Compound & Symmetry & Case & Theory & Remark & Result & measured \\
\hline
tetragonal Bi$_{4}$La$_{2}$Rh & P-4m2 & Si substitutional on Bi (site 2 of 3), 1 in 16 & DFT-r2SCAN & - & D(E) averaged from about 0.4 eV below to about 0.4 eV above E$_{F}$ 0.663 states/eV per atom & - \\
hexagonal P$_{2}$PdW & P6$_{3}$/mmc & Bi substitutional on P, 1 in 16 & DFT-PBEsol & - & D(E) averaged from about 0.4 eV below to about 0.4 eV above E$_{F}$ 0.324 states/eV per atom & - \\
monoclinic niobium ditelluride & C2/m & Cd substitutional on Nb (site 2 of 2), 1 in 9 & DFT-r2SCAN & - & D(E) averaged from about 0.4 eV below to about 0.4 eV above E$_{F}$ 0.512 states/eV per atom & - \\
orthorhombic Co$_{3}$Fe$_{3}$Ga$_{2}$ & Pmmm & Pt substitutional on Fe (next to 4 Fe and 4 Ga), 16.7% Pt & vdW-DF & - & D(E) averaged from about 0.4 eV below to about 0.4 eV above E$_{F}$ 0.641 states/eV per atom; spin polarization near E$_{F}$ -24.76 %; net spin magnetisation per cell 20.11 μB; largest atomic spin magnetic moment 2.812 μB & - \\
δ-Al$_{3}$Ni$_{2}$ & - & Ga substitutional on Ni, 1 in 12 & HISS & - & D(E) averaged from about 0.4 eV below to about 0.4 eV above E$_{F}$ 0.176 states/eV per atom & - \\
monoclinic ordered Sn$_{0.4}$Si$_{0.6}$ & Cm & neutral missing Sn atom (site 1 of 4), 30-atom cell & DFT-r2SCAN & doubtful: a label or description may not fit the structure that was computed & D(E) averaged from about 0.4 eV below to about 0.4 eV above E$_{F}$ 0.123 states/eV per atom & - \\
rhombohedral CSSc$_{2}$ & R-3m & - & DFT-r2SCAN & - & D(E) averaged from about 0.4 eV below to about 0.4 eV above E$_{F}$ 0.046 states/eV per atom & - \\
RuO2 & P42/mnm & P substituting for Ru, 25% P & SCAN & - & D(E) averaged from about 0.4 eV below to about 0.4 eV above E$_{F}$ 0.320 states/eV per atom & - \\
trigonal molybdenum mononitride & P3m1 & - & HISS & - & D(E) averaged from about 0.4 eV below to about 0.4 eV above E$_{F}$ 0.442 states/eV per atom & - \\
cubic AlCuNiZr & F-43m & Ga substitutional on Al, 1 in 8 & DFT-PBEsol & - & D(E) averaged from about 0.4 eV below to about 0.4 eV above E$_{F}$ 0.466 states/eV per atom & - \\
monoclinic ordered Ge$_{1.5}$Si$_{3.5}$C & Cm & neutral missing Si atom (site 4 of 7), 36-atom cell & r2SCAN+rVV10 & - & D(E) averaged from about 0.4 eV below to about 0.4 eV above E$_{F}$ 0.163 states/eV per atom & - \\
tetragonal AgAs$_{2}$Ce & P4/nmm & - & DFT-PBEsol & - & D(E) averaged from about 0.4 eV below to about 0.4 eV above E$_{F}$ 2.249 states/eV per atom; spin polarization near E$_{F}$ 35.13 %; largest atomic spin magnetic moment 0.362 μB & AgAs2Ce (orthorhombic HfCuSi2 derivative, Pbcm): ordered moment 1 μB (powder, for Ce, neutron diffraction) \\